Calculated properties

Within DFT-r2SCAN, Cu₆MoO₈ in No. 200 (uniaxially strained by -2.4% along [110]) is found to have a density of states N(E) averaged over approximately EF ± 0.4 eV of 0.730 states/eV per atom, an energy difference ΔE with respect to the unstrained lattice of 0.605 meV atom⁻¹ and a uniaxial stress σ (positive in tension) of -0.826 GPa. Pd₅S₅O₃ in No. 8 (with the lattice vectors of Ni₅S₅O₃) was studied in DFT (LDA), where its density of states N(E) averaged over approximately EF ± 0.4 eV equals 0.400 states/eV per atom. Ga₂In₂B₂AsSb₅ in No. 25 (under 1.5 GPa pressure) was studied in MS-PBEl, where its density of states N(E) averaged over approximately EF ± 0.4 eV equals 0.047 states/eV per atom. Within DFT (LDA), Fe2AlB2 in Cmmm (spins parallel) is found to have a density of states N(E) averaged over approximately EF ± 0.4 eV of 0.595 states/eV per atom, a spin polarization near EF of -7.23 % and a maximum local spin moment of 1.044 μB. Experimentally, Fe2AlB2 (Cmmm) has an ordered moment of 1.3 μB (for Fe, at 8 K, by neutron diffraction, on a powder). Within r²SCAN+D3(BJ), C₁₂H₁₆Cl₂AgN₄O₂ in No. 2 (remark: doubtful: a missing or small moment may come from starting with too little spin, or none) is found to have a density of states N(E) averaged over approximately EF ± 0.4 eV of 0.073 states/eV per atom. MnFe2Al4 in R-3m was studied in MS-PBEl, where its density of states N(E) averaged over approximately EF ± 0.4 eV equals 0.617 states/eV per atom and its maximum local spin moment equals 3.150 μB. Within SCAN, MgScCuZn in No. 216 is found to have a density of states N(E) averaged over approximately EF ± 0.4 eV of 0.500 states/eV per atom. Lu₆O₃N₂ in No. 12 (under biaxial strain of -0.75% in the (100) plane) was studied in DFT-HSE06, where its density of states N(E) averaged over approximately EF ± 0.4 eV equals 0.281 states/eV per atom. Within DFT-r2SCAN, Hf₆SnBi₂ in No. 189 (ordering with P6̄2m symmetry, 50% of pairs unlike) is found to have a density of states N(E) averaged over approximately EF ± 0.4 eV of 0.524 states/eV per atom. V₄Rh₄As₃P in No. 6 was studied in DFT-r2SCAN, where its density of states N(E) averaged over approximately EF ± 0.4 eV equals 0.558 states/eV per atom, its spin polarization near EF equals 30.20 % and its maximum local spin moment equals 1.272 μB. WCrSi₄C₆ in No. 156 (under biaxial strain of +0.8% in the (0001) plane) was studied in DFT-r2SCAN, where its density of states N(E) averaged over approximately EF ± 0.4 eV equals 0.189 states/eV per atom, its spin polarization near EF equals 16.32 %, its maximum local spin moment equals 2.258 μB, its energy difference ΔE with respect to the unstrained lattice equals 2.240 meV atom⁻¹ and its avg. in-plane stress (+ = tension) equals 4.121 GPa. BeAg₂GeSe₄ in No. 40 was studied in r²SCAN-L, where its density of states N(E) averaged over approximately EF ± 0.4 eV equals 0.395 states/eV per atom. TaTiCo₁₀ in No. 47 was studied in DFT-PBEsol, where its density of states N(E) averaged over approximately EF ± 0.4 eV equals 1.115 states/eV per atom, its spin polarization near EF equals -35.71 % and its maximum local spin moment equals 1.328 μB. Sr₃TiAl₂O₉ in No. 164 (uniaxially strained by +3% along [0001]) was studied in vdW-DF3-opt1, where its density of states N(E) averaged over approximately EF ± 0.4 eV equals 0.568 states/eV per atom. NbSn₂PtS₈ in No. 10 was studied in r²SCAN+rVV10, where its density of states N(E) averaged over approximately EF ± 0.4 eV equals 0.239 states/eV per atom. Ag₂CuAu₉ in No. 12 (under biaxial strain of +1.5% in the (100) plane) was studied in DFT-HSE06, where its density of states N(E) averaged over approximately EF ± 0.4 eV equals 0.218 states/eV per atom, its energy difference ΔE with respect to the unstrained lattice equals 4.257 meV atom⁻¹ and its avg. in-plane stress (+ = tension) equals 2.458 GPa. Ir4CuAuZn6 in C2/m (C2/m order) was studied in r²SCAN+SOC (remark: doubtful), where its density of states N(E) averaged over approximately EF ± 0.4 eV equals 0.246 states/eV per atom. Within rev-vdW-DF2, CrPt₃Te₈ in No. 12 is found to have a density of states N(E) averaged over approximately EF ± 0.4 eV of 0.353 states/eV per atom, a spin polarization near EF of -2.34 % and a maximum local spin moment of 2.814 μB. Within DFT (LDA), Pt₃O₈ in No. 148 (under biaxial strain of -1% in the (0001) plane) is found to have a density of states N(E) averaged over approximately EF ± 0.4 eV of 0.594 states/eV per atom, an energy difference ΔE with respect to the unstrained lattice of 2.024 meV atom⁻¹ and an avg. in-plane stress (+ = tension) of -3.571 GPa. Within DFT-r2SCAN, RhIn₃ in No. 62 is found to have a density of states N(E) averaged over approximately EF ± 0.4 eV of 0.397 states/eV per atom and a relative total energy (P42/mnm phase taken as zero) of 25.11 meV atom⁻¹. ScTi₂B₆ in No. 191 was studied in DFT-r2SCAN, where its density of states N(E) averaged over approximately EF ± 0.4 eV equals 0.190 states/eV per atom, its VRH shear modulus G equals 251.3 GPa, its Hill-averaged Young's modulus equals 556.6 GPa, its C11 equals 632.8 GPa, its C12 equals 49.26 GPa and its C13 equals 85.86 GPa. Within DFT-HSE06, Ba₄TeSI₂ in No. 74 is found to have a density of states N(E) averaged over approximately EF ± 0.4 eV of 0.396 states/eV per atom. NbMoWPt2Si6 in P1 (P1 order with 0% unlike pairs) was studied in optB88-vdW (remark: doubtful: the average over energy may be far from the value at the Fermi level itself, and can even change the other way), where its density of states N(E) averaged over approximately EF ± 0.4 eV equals 0.474 states/eV per atom. Fe₂Pd₁₂ZnHg in No. 139 (in the ferromagnetic phase) was studied in DFT-r2SCAN, where its density of states N(E) averaged over approximately EF ± 0.4 eV equals 0.714 states/eV per atom, its spin polarization near EF equals -22.02 % and its maximum local spin moment equals 3.473 μB.